According to GGA-PBEsol, Pb2Zn2SSe3 (Pm, monoclinic) has an average volume per atom of 25.7 Å³ per atom.
At the SevenNet-0 (machine-learned potential) level, pyrochlore bismuth pyrostannate shows an average volume per atom of 14.1 Å³ per atom.
According to GGA-PBEsol, potassium chromite (KCrO2) (C2/m, monoclinic) ((100) plane strained biaxially by -2%) has an average volume per atom of 11.4 Å³ per atom. When unstrained KCrO2 (R-3m) is measured, the volume is 11.97 Å³/atom (diffraction).
According to MACE-MPA-0 (machine-learned potential), MoNb7N8 (Pmmm, orthorhombic) has an average volume per atom of 11.0 Å³ per atom.
According to GGA-PBEsol, SnGe2SiO8 (Pm) (-3% uniaxial strain along [010]) has an average volume per atom of 9.6 Å³ per atom.
At the MACE-MPA-0+D3(BJ) (machine-learned potential) level, TiPBr (P3m1, trigonal) shows an average volume per atom of 22.7 Å³ per atom.
At the GGA-PBEsol level, Pb2RuSnO6 (I4/m, tetragonal) shows an average volume per atom of 12.9 Å³ per atom.
According to SevenNet-0 (machine-learned potential), MnN (Fm-3m) (remark: not the ground state) has an average volume per atom of 8.8 Å³ per atom.
At the GGA-PBE level, Ta2TiC3 (P-3m1, trigonal) ((11-20) plane strained biaxially by -0.75%) shows an average volume per atom of 10.8 Å³ per atom.
At the PET-OMat-S (machine-learned potential) level, Ga6N3P2As (P3m1, trigonal) ((0001) plane strained biaxially by -2.4%) shows an average volume per atom of 15.9 Å³ per atom.
According to r²SCAN, ordered Hf0.5Ti0.5Si (P21/m, monoclinic) has an average volume per atom of 15.9 Å³ per atom.
According to GGA-PBEsol, Bi2MnFeO6 (R3) (+3% biaxial strain in the (0001) plane) has an average volume per atom of 11.9 Å³ per atom.
According to GGA-PBE, ScGa2AlO6 (Cm, monoclinic) has an average volume per atom of 11.2 Å³ per atom.
According to GGA-PBE, cesium peroxide (CsO) (Immm, orthorhombic) (ε_[001] = +2%, uniaxial) has an average volume per atom of 28.9 Å³ per atom. When unstrained CsO (Immm) is measured, the volume is 26.11 Å³/atom (diffraction).
According to r²SCAN, ordered In0.75Ga0.25N (Pm, monoclinic) has an average volume per atom of 14.5 Å³ per atom.
According to PET-OMat-S (machine-learned potential), Re3B (Cmcm, orthorhombic) (ε_[100] = -1.6%, uniaxial) has an average volume per atom of 12.5 Å³ per atom. In experiments on unstrained Re3B (Cmcm), the volume is 12.21 Å³/atom (diffraction).
At the GGA-PBEsol level, Ga (Cmce) (-1% biaxial strain in the (100) plane) (remark: doubtful: the k-mesh, or the interpolation on it, may be too coarse) shows an average volume per atom of 19.2 Å³ per atom. Experiment gives unstrained Ga (Cmce) a volume of 19.47 Å³/atom (diffraction).
According to r2SCAN+D4, ordered HgSe0.75S0.25 (P-43m, cubic) has an average volume per atom of 28.4 Å³ per atom.
According to PET-OMat-S (machine-learned potential), CSi2 (C2/m) has an average volume per atom of 13.4 Å³ per atom.
At the PET-OMat-S (machine-learned potential) level, FeGa3 (P42/mnm) shows an average volume per atom of 16.1 Å³ per atom. Experiment gives it a volume of 16.07 Å³/atom (diffraction).
According to r²SCAN, I2O5 (P21/c) has an average volume per atom of 15.7 Å³ per atom.
At the GGA-PBE level, monoclinic hafnia shows an average volume per atom of 11.7 Å³ per atom. Experimentally, HfO2 (P21/c) has a volume of 11.53 Å³/atom (diffraction).
At the SevenNet-l3i5 (machine-learned potential) level, YGaO3 (C2/m, monoclinic) shows an average volume per atom of 13.8 Å³ per atom.
At the r²SCAN level, ordered Ge0.5Si0.5C (P3m1, trigonal) shows an average volume per atom of 11.2 Å³ per atom.
According to MACE-MPA-0 (machine-learned potential), rutile titania has an average volume per atom of 10.7 Å³ per atom. Experimentally, it has a volume of 10.41 Å³/atom (diffraction).
According to GGA-PBEsol, HfWCN (P3m1, trigonal) has an average volume per atom of 11.0 Å³ per atom.
According to GGA-PBE, HfNbN2 (P-6m2, hexagonal) ((0001) plane strained biaxially by +1%) has an average volume per atom of 11.4 Å³ per atom.
According to DFT-LDA, zinc(II) selenide (ZnSe) has an average volume per atom of 21.7 Å³ per atom. As measured, it has a volume of 22.55 Å³/atom (diffraction).
According to PBE+D3(BJ), KAlNCl (R3m, rhombohedral) has an average volume per atom of 25.6 Å³ per atom.
At the DFT-LDA level, silver(I) selenide (Ag2Se) (P212121, orthorhombic) (remark: doubtful: it relaxed to a cell whose proportions differ from the given one's by over 8%) shows an average volume per atom of 18.8 Å³ per atom. In experiments on it, the volume is 19.80 Å³/atom (diffraction).
At the DFT-LDA level, Mg2ZrO4 (Imma, orthorhombic) shows an average volume per atom of 11.6 Å³ per atom.
At the DFT-LDA level, CrMoN2 (Cc, monoclinic) (remark: doubtful) shows an average volume per atom of 8.8 Å³ per atom.